Calculated properties

At the r²SCAN level, tetragonal ordered Mg0.5Zn0.5O in P-4m2 (-2% uniaxial strain along [001]) shows a volume of 11.8 Å³ per atom.
According to LDA, monoclinic HgSc2Se2Te2 in C2 (-1.5% biaxial strain in the (001) plane) has a volume of 30.2 Å³ per atom.
According to BEEF-vdW, cubic MgIn3O in Pm-3m has a volume of 24.0 Å³ per atom.
According to r²SCAN+D3(BJ)-ATM, rhombohedral KInC2O6 in R-3 has a volume of 13.1 Å³ per atom.
At the MACE-MPA-0 (machine-learned potential) level, monoclinic Ba4Zn2Bi3P in Cm shows a volume of 36.1 Å³ per atom.
According to PBEsol, hexagonal FeGa in P6/mmm has a volume of 14.2 Å³ per atom. In experiments on FeGa (R-3m), the volume is 13.33 Å³/atom (diffraction).
According to r²SCAN+D3(BJ), triclinic In2GaP2Sb in P1 has a volume of 26.1 Å³ per atom.
At the r²SCAN level, trigonal Sc3InAl2N6 in P3m1 shows a volume of 10.6 Å³ per atom.
At the PET-OMat-S (machine-learned potential) level, L21 CeAu2In shows a volume of 22.5 Å³ per atom. When it is measured, the volume is 22.28 Å³/atom (diffraction).
At the Stillinger-Weber (force field) level, rhombohedral ZnSe in R3m (+2% biaxial strain in the (0001) plane) shows a volume of 23.3 Å³ per atom. As measured, unstrained ZnSe (F-43m) has a volume of 22.55 Å³/atom (diffraction).
At the BEEF-vdW level, tetragonal ZrAu4 in I4/m shows a volume of 18.9 Å³ per atom.
According to LDA, rhombohedral ordered Cd0.6Hg0.4Se0.2Te0.8 in R3m has a volume of 31.5 Å³ per atom.
At the HSE06 level, AuAsTe4 in C2/m shows a volume of 26.4 Å³ per atom.
According to HSE06, 1T-PdSe2 has a volume of 20.4 Å³ per atom. In the lab, PdSe2 (Pbca) shows a volume of 21.20 Å³/atom (diffraction).
According to PBEsol, triclinic Sr2TlInBr5Cl in P1 has a volume of 36.7 Å³ per atom.
According to r²SCAN+rVV10, AlHfZn in I4mm has a volume of 16.7 Å³ per atom.
At the r²SCAN level, LiNbO3-type MgTiO3 in R3c (+1% biaxial strain in the (10-10) plane) shows a volume of 10.3 Å³ per atom. When unstrained MgTiO3 (R-3) is measured, the volume is 10.26 Å³/atom (diffraction).
At the OFR2 level, ScPd4InGa2 in P4/mmm shows a volume of 15.7 Å³ per atom.
According to SG4, orthorhombic LaNi3Rh2 in Cmmm has a volume of 15.0 Å³ per atom.
At the PET-OMat-S (machine-learned potential) level, orthorhombic ordered AlP0.75Sb0.25 in Amm2 (+2% uniaxial strain along [100]) shows a volume of 23.2 Å³ per atom.
According to HSE06, rhombohedral ordered GaP0.4As0.4Sb0.2 in R3m (+1% biaxial strain in the (10-10) plane) has a volume of 23.4 Å³ per atom.
According to r²SCAN, tetragonal TiNbMoZn in P4mm (-3% uniaxial strain along [001]) has a volume of 15.8 Å³ per atom.
According to PET-OMAD-S (machine-learned potential), tetragonal ScAu2Sb in P4/mmm has a volume of 19.1 Å³ per atom.
At the SCAN level, 2H-Si (+1% biaxial strain in the (11-20) plane) shows a volume of 20.4 Å³ per atom. Measurements on unstrained Si (Fd-3m) find a volume of 20.02 Å³/atom (298 K, diffraction).
According to SevenNet-0+D3(BJ) (machine-learned potential), orthorhombic ZnTiO3 in Cmc2_1 (+3% uniaxial strain along [010]) has a volume of 10.8 Å³ per atom.
According to LDA, trigonal Hg3SSe2 in P3m1 (at 2 GPa) has a volume of 26.0 Å³ per atom.
According to rMS-RPBEl, orthorhombic ordered Sn0.25Si0.75 in Pmma has a volume of 23.6 Å³ per atom.
At the LDA level, rhombohedral ordered AlP0.5As0.5 in R3m shows a volume of 21.4 Å³ per atom.
According to PET-OMat-S (machine-learned potential), trigonal V3WGa2C2 in P3m1 has a volume of 12.4 Å³ per atom.
At the PBEsol level, orthorhombic TiWGe2Si2 in F222 shows a volume of 14.4 Å³ per atom.
According to BEEF-vdW, rhombohedral CaPd2Sb in R-3m has a volume of 22.1 Å³ per atom.
According to PBEsol, Ta2MoPd in P4/mmm has a volume of 16.3 Å³ per atom.